Computed values

## nickeline (nickel arsenide) (P6<sub>3</sub>/mmc, No. 194)
r2SCAN+rVV10 results
mean atomic volume: 13.9 Å^3/atom
expt.: volume 14.07 Å³/atom (diffraction)

## Y<sub>2</sub>TiO<sub>5</sub> (C2/m, No. 12), without spin polarization
r2SCAN meta-GGA results
mean atomic volume: 13.0 Å^3/atom

## MnMoO(PO4) (C2/c)
r2SCAN meta-GGA results
mean atomic volume: 12.1 Å^3/atom

## bismuth antimonide (C2/m, No. 12)
r2SCAN+D4 results
mean atomic volume: 34.0 Å^3/atom

## SnPd$_2$Nd (P6$_3$/mcm), without spin polarization
r2SCAN+rVV10 results
mean atomic volume: 20.7 Å^3/atom

## CsFeMoO5 (Pnma)
r2SCAN meta-GGA results
mean atomic volume: 21.1 Å^3/atom

## Zr<sub>3</sub>Co<sub>3</sub>NiSn<sub>3</sub> (P3m1, No. 156)
r2SCAN meta-GGA results
mean atomic volume: 17.6 Å^3/atom

## Ca<sub>3</sub>TbAlTi<sub>3</sub>O<sub>12</sub> (R3, No. 146)
B3LYP results
mean atomic volume: 12.2 Å^3/atom

## MnIr<sub>3</sub> (I4/mmm, No. 139)
r2SCAN meta-GGA results
mean atomic volume: 13.9 Å^3/atom

## BaIn<sub>2</sub>ZrSe<sub>6</sub> (C2, No. 5)
r2SCAN meta-GGA results
mean atomic volume: 30.8 Å^3/atom

## Li3Fe2O5 (Cm)
r2SCAN+U results
mean atomic volume: 8.6 Å^3/atom

## Th<sub>2</sub>ZrNbSb<sub>2</sub> (Immm, No. 71)
DFT (PBEsol) results
mean atomic volume: 25.3 Å^3/atom

## Ti<sub>2</sub>VCoZnSi (Cmcm, No. 63)
r2SCAN meta-GGA results
mean atomic volume: 13.9 Å^3/atom

## CaSc<sub>2</sub>Si<sub>2</sub> (Cmce, No. 64)
DFT (PBEsol) results
mean atomic volume: 21.0 Å^3/atom

## Cu<sub>2</sub>Zn<sub>3</sub>O<sub>4</sub> (Pc, No. 7)
r2SCAN meta-GGA results
mean atomic volume: 11.9 Å^3/atom

## Co<sub>2</sub>MnSiO<sub>6</sub> (P-1, No. 2)
r2SCAN+U results
mean atomic volume: 10.7 Å^3/atom

## Pb<sub>2</sub>F<sub>3</sub> (P4/mmm, No. 123)
r2SCAN+rVV10 results
mean atomic volume: 18.4 Å^3/atom

## ScNbOSe<sub>3</sub> (P-1, No. 2)
r2SCAN+rVV10 results
mean atomic volume: 19.2 Å^3/atom

## Mg<sub>2</sub>VO<sub>4</sub> (Imma, No. 74)
r2SCAN meta-GGA results
mean atomic volume: 10.4 Å^3/atom

## MoGa<sub>2</sub>B (Pmmm, No. 47)
r2SCAN meta-GGA results
mean atomic volume: 15.9 Å^3/atom

## VCrCo2Si2 (P21/m)
DFT (PBEsol) results
mean atomic volume: 11.5 Å^3/atom

## FeNiAs (P4/nmm), no spin
r2SCAN meta-GGA results
mean atomic volume: 12.3 Å^3/atom

## Ag3 Cl6 Ru1 (R$\bar{3}$, no. 148)
r2SCAN+rVV10 results
mean atomic volume: 21.5 Å^3/atom

## ZrWN2 (Pnma)
r2SCAN meta-GGA results
mean atomic volume: 11.1 Å^3/atom